First-principles data

Formula	Space group	System	Method	Average volume per atom [Å^3/atom]	experimental value
In2GaAlAsP3	Cm	-	GFN1-xTB (tight binding)	23.7	-
primitive-mixed CuAu Cu2ZnSnS4	-	-	PET-OMAD-S (machine-learned potential)	19.4	Cu2ZnSnS4 (I-4): volume = 20.02 Å³/atom (293 K, diffraction)
Sc5AgS8	F-43m	-	LDA	20.7	-
Ni2AgZn	P4/mmm	-	PBEsol	12.4	-
Sr5Te3SSe	Cm	-	PBEsol	32.8	-
Lu4CS2	Cmmm	-	r2SCAN	20.5	-
CsBrF2	C2/m	-	r2SCANh	31.0	-
GaBNP	P3m1	at 6 GPa	PBEsol	11.3	-
Mg3Rh2Ni	Cmmm	-	r2SCAN+rVV10	14.3	-
Sn3Ge3Pb2	R3m	-	rev-vdW-DF2	33.0	-
Hg4Zn2S3Se3	P3m1	-	HSE06	25.6	-
RbAuC2	P42/mmc	-	r2SCAN	26.7	-